Computed values

Calculations on Pd5Zn2P [Pbam] with r²SCAN yield a bulk modulus B of 152 GPa. Calculations on triclinic Cu2NiSiO5 [P1, No. 1] with r2SCAN+U yield a bulk modulus B of 105 GPa. Calculations on tetragonal Sr5Bi3N [I4/mcm, No. 140] with r2SCAN+rVV10 yield a bulk modulus B of 31 GPa. With r2SCAN+rVV10, we obtain for tetragonal BaCo2P2 [I4/mmm, No. 139] a bulk modulus B of 93 GPa. With r2SCAN+U, we obtain for tetragonal NaLa4S5 [I4/m, No. 87] a bulk modulus B of 71 GPa. With r²SCAN, we obtain for cubic Sc6Ga2N [Fm-3m, No. 225] a bulk modulus B of 85 GPa. Calculations on rhombohedral bismuth(III) telluride [R-3m, No. 166] with r²SCAN yield a bulk modulus B of 20 GPa. Experimentally, it has a bulk modulus of 32.5 GPa (alpha, rhombohedral tetradymite). Calculations on tetragonal V3Rh2 [I4/mmm, No. 139] with r²SCAN yield a bulk modulus B of 211 GPa. Calculations on orthorhombic ZrMnSi2 [Immm, No. 71] with PBEsol yield a bulk modulus B of 177 GPa. Calculations on orthorhombic ZrFe6Ga6 [Immm, No. 71] with r²SCAN yield a bulk modulus B of 135 GPa. Calculations on triclinic copper(II) tungstate with r2SCAN+U yield a bulk modulus B of 125 GPa. Experiment gives it a bulk modulus of 139 GPa. With r2SCAN+rVV10, we obtain for CdZnSeS [R3m] a bulk modulus B of 63 GPa. With PBEsol, we obtain for Ti3NbIn2N2 [P3m1] a bulk modulus B of 155 GPa. With r²SCAN, we obtain for hexagonal Ti5Si3C [P63/mcm, No. 193] a bulk modulus B of 161 GPa. Calculations on rocksalt niobium mononitride with r²SCAN yield a bulk modulus B of 325 GPa. When it is measured, the bulk modulus is 292 GPa (single crystal, from measured single-crystal elastic constants). Calculations on rhombohedral CdBiAs [R3m, No. 160] with r2SCAN+rVV10 yield a bulk modulus B of 46 GPa. Calculations on cubic ZnCo2S4 [Fd-3m, No. 227] with r2SCAN+rVV10 yield a bulk modulus B of 121 GPa. With r2SCAN+U+rVV10, we obtain for tetragonal BaCu2O2 [I41/amd, No. 141] a bulk modulus B of 80 GPa. Calculations on wurtzite-stannite Cu2MgSiSe4 with r2SCAN+rVV10 yield a bulk modulus B of 68 GPa. Calculations on Zn2TiO4 [P4322] with r²SCAN yield a bulk modulus B of 179 GPa. Measurements on Zn2TiO4 (alloy, Fd-3m) find a bulk modulus of 162 GPa (synchrotron XRD in a diamond-anvil cell). With r2SCAN+rVV10, we obtain for Ag2CdGeTe3Se [Cm] a bulk modulus B of 45 GPa. With r2SCAN+rVV10, we obtain for orthorhombic Sc5Si6 [Cmmm, No. 65] a bulk modulus B of 108 GPa. Calculations on trigonal Fe2Co3Ga [P-3m1, No. 164] with r²SCAN yield a bulk modulus B of 206 GPa. With r2SCAN+rVV10, we obtain for PbCu2TeSe2 [Cmc21] a bulk modulus B of 55 GPa. With r²SCAN, we obtain for monoclinic ScB3O6 [C2, No. 5] a bulk modulus B of 80 GPa. With r²SCAN, we obtain for trigonal K3I2Br [P-3m1, No. 164] a bulk modulus B of 13 GPa. Calculations on KC3O5N4H [P-1] with r2SCAN+rVV10 yield a bulk modulus B of 24 GPa. With r2SCAN+U+rVV10, we obtain for monoclinic Sr4Cu2O7 [P21/c, No. 14] a bulk modulus B of 109 GPa. Calculations on tetragonal Sr2CuGa7 [P4mm, No. 99] with r²SCAN yield a bulk modulus B of 61 GPa. Calculations on Hg4CdAs2I4 [P21] with r2SCAN+rVV10 yield a bulk modulus B of 28 GPa. Calculations on V8O [P42/mnm] with r2SCAN+rVV10 yield a bulk modulus B of 215 GPa. With r²SCAN, we obtain for monoclinic Li3MgAu2 [C2/m, No. 12] a bulk modulus B of 51 GPa.